First-principles data

## simple cubic arsenic
DFT-PBEsol results
cell volume per atom: 20 Å³ per atom
experiment: As (R-3m): volume = 21.30 Å³/atom (4 K, diffraction)

## Gd3WB7 [Cmcm]
PBE+U results
E_f: -0.5 eV per atom

## TiGeSi [F222]
DFT-PBEsol results
maximum first-shell Si–neighbour separation r_max: 2.809 Å

## CaMnC2O6 [R-3]
DFT-PBEsol results
cell volume per atom: 11 Å³ per atom

## Li2HgSiTe4 [I-42m]
DFT-r2SCAN results
elastic stiffness constant C33: 36.46 GPa
elastic stiffness constant C44: 12.60 GPa
Poisson's ratio νH in the Hill approximation: 0.316
longitudinal wave velocity of the polycrystalline aggregate: 2.984 km s⁻¹
shear sound speed (polycrystalline): 1.548 km s⁻¹
elastic-constant Debye temperature TD: 164.9 K

## Al4N3P [Pm], +0.5% biaxial strain in the (001) plane
DFT-PBE results
a-axis length: 5.354 Å
cell length b: 3.316 Å
lattice parameter c: 5.770 Å
density ρ: 2.933 g/cm3
average nearest-neighbour interatomic distance: 1.963 Å
minimum first-shell coordination distance d_min of N: 1.872 Å

## 2H-copper(I) aluminate [P6_3/mmc], -1.2% equibiaxial strain in (0001)
PBEsol+D3(BJ) results
remark: without LO-TO splitting
highest Γ-point phonon frequency: 869 cm⁻¹
experiment: unstrained CuAlO2 (rhombohedral delafossite, R-3m): highest zone-centre phonon = 767.2 cm⁻¹ (Raman spectroscopy)

## TaNbC2 [P-6m2], P-6m2 chemical order, 25% hetero-pairs
DFT (LDA) results
density of electronic states g(E) within roughly 0.4 eV on either side of the Fermi level: 0.761 states/eV per atom

## InAs (indium(III) arsenide) [F-43m], P = 3 GPa
PET-MAD-S 1.6 (machine-learned potential) results
cell volume per atom: 27 Å³ per atom
experiment: InAs (F-43m) at ambient pressure: volume = 27.79 Å³/atom (diffraction)

## AuHO2, free-standing 2D crystal, uniaxially strained by +1.5% along a shortest lattice vector, transverse dimensions unchanged
DFT-PBE results
remark: doubtful
conduction band minimum below the vacuum level: 5.1 eV

## CrRh2O4 [Fd-3m]
MACE-MPA-0 (machine-learned potential) results
min. optical phonon freq. at Γ (imag. as negative): 103.2 cm⁻¹

## Ta2MoOs [Fm-3m], -1.5% equibiaxial strain in (001)
DFT-PBEsol results
cell volume per atom: 16 Å³ per atom

## CuAlS2 (copper aluminum sulfide) [Pmn2_1]
AM05 results
computed band-gap energy: 0.4 eV
experiment: CuAlS2 (chalcopyrite): band gap = 3.5 eV (approximate)

## Pb4Cd4S7Se [Cm]
DFT (LDA) results
computed minimum direct energy gap: 1.518 eV

## La2BiSb3 [Aem2]
DFT (LDA) results
computed band-gap energy: 0.0 eV

## BaCaNb2O6 [P4/mmm], +1.5% uniaxial deformation along [100]
DFT-PBEsol results
density of electronic states g(E) within roughly 0.2 eV on either side of the Fermi level: 0.243 states/eV per atom
strain energy: 2.350 meV per atom
σ_uniaxial (tensile > 0): 3.926 GPa

## V2MoS6 [P4_2/mnm], P = 15 GPa
r2SCAN+rVV10 results
density of electronic states g(E) within roughly 0.4 eV on either side of the Fermi level: 0.595 states/eV per atom

## t-hafnium dioxide
DFT (LDA) results
cell volume per atom: 11 Å³ per atom
experiment: HfO2 (P21/c): volume = 11.53 Å³/atom (diffraction)

## GeBiSb3S7 [P3m1]
PET-OMAD-S (machine-learned potential) results
remark: doubtful: it includes the strain energy of another functional's geometry
E_f: -0.3 eV per atom

## MgCd2ZnTe4 [Cm], +0.5% uniaxial strain along [001]
MACE-MPA-0+D3(BJ) (machine-learned potential) results
cell volume per atom: 33 Å³ per atom

## Co4AgCu3 [I4/mmm], +1.6% uniaxial strain along [001]
optB86b-vdW results
density of electronic states g(E) within roughly 0.2 eV on either side of the Fermi level: 1.047 states/eV per atom
spin polarisation in the vicinity of the Fermi level: -71.43 %
maximum spin magnetic moment on a single atom: 1.711 Bohr magnetons

## InGa3N4 [P3m1], -3% uniaxial deformation along [0001]
GFN1-xTB (tight binding) results
cell volume per atom: 14 Å³ per atom

## In2Sc4BN7 [Imm2]
DFT-PBE results
computed band-gap energy: 0.4 eV

## SiSe2 (silicon diselenide) [P3_121]
DFT-PBEsol results
min. optical phonon freq. at Γ (imag. as negative): 32.79 cm⁻¹